Simulation summary

Formula & Symmetry & Case & Method & Remark & Result & lab value \\
\hline
HfZrTiS3Se3 & Cm & - & r2SCAN+D3(BJ) & - & onset of the high-absorption region (α ≥ 10/μm) 1.385 eV; reflectance R at λ = 589 nm 44.40 %; 589 nm refractive index 3.551; k (589 nm) 2.199; 193 nm refractive index 1.822; k (193 nm) 1.781 & - \\
Au$_{6}$CuAl$_{2}$ & C2/m & +3.6% (001) biaxial strain & MACE-MPA-0 (machine-learned potential) & - & mean atomic volume 17.5 Å^3/atom & - \\
TiVO$_{3}$ & R3c & - & DFT-HSE06 & - & theoretical band gap E$_{g}$ 1.02 eV & - \\
Sn$_{5}$Ge$_{6}$C & Pm & - & PET-OMAD-S (machine-learned potential) & - & mean atomic volume 25.0 Å^3/atom & - \\
Sb2Te3 & Fmm2 & - & r2SCAN+D3(BJ) & doubtful: the gap is so narrow that the bands may be inverted & harmonic average of the effective mass of holes over crystal directions 0.163 m0 & Sb2Te3 (R-3m): hole mass 0.34 m_e (lower valence band, pocket principal axis m2) \\
WCo4Al3 & I4/mmm & - & DFT-r2SCAN & - & density ρ 8.626 g/cc; mean nearest-neighbour distance 2.496 angstrom; cell parameter a 4.103 angstrom; lattice parameter c 11.45 angstrom; mean Co-site bond distance (CN = 8) 2.501 angstrom & - \\
PtGeTe & Pca21 & - & MACE-MPA-0 (machine-learned potential) & - & bulk modulus B$_{0}$ 104 GPa & - \\
Mg$_{8}$SeTe$_{7}$ & Pmm2 & - & DFT-PBEsol & - & theoretical direct band gap 2.147 eV & - \\
dolomite CaMgC$_{2}$O$_{6}$ & - & [11$\bar{2}$0] axis strained uniaxially by +1.6% & rev-vdW-DF2 & - & theoretical band gap E$_{g}$ 4.99 eV & - \\
SiBr$_{3}$ & R$\bar{3}$ & - & HSE06+D3 & doubtful: two programs disagree under rev-vdW-DF2 & mean atomic volume 36.7 Å^3/atom & SiBr3 (C2/m): volume 33.76 Å³/atom (173 K, diffraction) \\
SnGe$_{4}$C$_{7}$ & P3m1 & - & DFT-r2SCAN & - & near-Fermi-level density of states (DOS, window half-width ≈ 0.4 eV) 0.164 states/eV per atom & - \\
Mg$_{2}$Cu & Fm$\bar{3}$m & - & rSCAN & doubtful: it includes the strain energy of another functional's geometry & total energy with respect to the P$\bar{3}$m1 structure -33.48 meV per atom & - \\